First-principles data

According to r²SCAN, HfNTi$_2$ (space group Cmmm) (remark: without LO-TO splitting) has a highest Γ-point phonon frequency of 644 cm^-1.

At the r²SCAN level, Sc2Ge2O7 (space group Fd-3m) (remark: has imaginary modes; without LO-TO splitting) shows a highest Γ-point phonon frequency of 841 cm^-1.

According to r2SCAN+U, H$_3$NiO$_7$SY (space group Pnma) (remark: without LO-TO splitting) has a highest Γ-point phonon frequency of 3639 cm^-1.

According to r²SCAN, CuSnF5 (space group C2/c) (remark: without LO-TO splitting) has a highest Γ-point phonon frequency of 570 cm^-1.

According to r2SCAN+rVV10, In$_2$Mg$_3$S$_6$ (space group R3) (remark: without LO-TO splitting) has a highest Γ-point phonon frequency of 401 cm^-1.

According to r²SCAN, CaF$_6$Rh (space group P312) (remark: without LO-TO splitting) has a highest Γ-point phonon frequency of 611 cm^-1.

According to r²SCAN, MgTaF6 (space group C2/m) (remark: has imaginary modes; without LO-TO splitting) has a highest Γ-point phonon frequency of 671 cm^-1.

At the r2SCAN+rVV10 level, Ga$_2$Te$_5$ (digallium pentatelluride) (space group I4/m) (remark: without LO-TO splitting) shows a highest Γ-point phonon frequency of 235 cm^-1.

Measurements on Cu2FeSnS4 (I-42m) find a highest zone-centre phonon of 350 cm⁻¹ (nanostructure, 295 K, far-infrared reflectivity). According to r2SCAN+U, Cu$_2$FeSnS$_4$ (copper iron tin sulfide) (space group P$\bar{4}$2m) (remark: without LO-TO splitting) has a highest Γ-point phonon frequency of 329 cm^-1.

At the r²SCAN level, Ba$_3$Ga$_2$Ge$_4$O$_{14}$ (space group P321) (remark: without LO-TO splitting) shows a highest Γ-point phonon frequency of 836 cm^-1.

At the r²SCAN level, D0c AlPt$_3$ (remark: has imaginary modes; without LO-TO splitting) shows a highest Γ-point phonon frequency of 310 cm^-1.

At the r²SCAN level, GaNSc$_3$ (space group Pm$\bar{3}$m) (remark: without LO-TO splitting) shows a highest Γ-point phonon frequency of 530 cm^-1.

At the r²SCAN level, CuGeRhS$_4$ (space group Imma) (remark: without LO-TO splitting) shows a highest Γ-point phonon frequency of 406 cm^-1.

According to r²SCAN, AsGdOZn (space group P4/nmm) (remark: without LO-TO splitting) has a highest Γ-point phonon frequency of 485 cm^-1.

According to r²SCAN, B$_5$IMg$_8$N$_{10}$ (space group Imma) (remark: without LO-TO splitting) has a highest Γ-point phonon frequency of 1844 cm^-1.

According to r2SCAN+rVV10, Ba2GeSe2S2 (space group P21/m) (remark: without LO-TO splitting) has a highest Γ-point phonon frequency of 401 cm^-1.

At the r2SCAN+U level, Cu$_2$MnO$_6$Te (space group R3) (remark: has imaginary modes; without LO-TO splitting) shows a highest Γ-point phonon frequency of 637 cm^-1.

According to r²SCAN, BaO$_{12}$Sr$_3$Ti$_4$ (space group P4/mmm) (remark: has imaginary modes; without LO-TO splitting) has a highest Γ-point phonon frequency of 777 cm^-1.

At the r²SCAN level, CePtIn (space group P-62m) (remark: without LO-TO splitting) shows a highest Γ-point phonon frequency of 160 cm^-1.

According to r²SCAN, Y2AlF9 (space group P-3m1) (remark: without LO-TO splitting) has a highest Γ-point phonon frequency of 659 cm^-1.

Experimentally, SiP2O7 (cubic, Pa-3) has a highest zone-centre phonon of 1234 cm⁻¹ (polycrystal, Ag mode, Raman spectroscopy). At the r²SCAN level, SiP$_2$O$_7$ (silicon pyrophosphate) (space group P6$_3$/m) (remark: without LO-TO splitting) shows a highest Γ-point phonon frequency of 1290 cm^-1.

According to r²SCAN, Ba$_3$Ga$_3$N$_5$ (space group C2/c) (remark: without LO-TO splitting) has a highest Γ-point phonon frequency of 655 cm^-1.

At the r²SCAN level, copper magnesium platinum oxide (CuMgPtO₄) (space group Imma) (remark: has imaginary modes; without LO-TO splitting) shows a highest Γ-point phonon frequency of 618 cm^-1.

According to r²SCAN, AgZrO(AsO4) (space group C2/c) (remark: has imaginary modes; without LO-TO splitting) has a highest Γ-point phonon frequency of 904 cm^-1.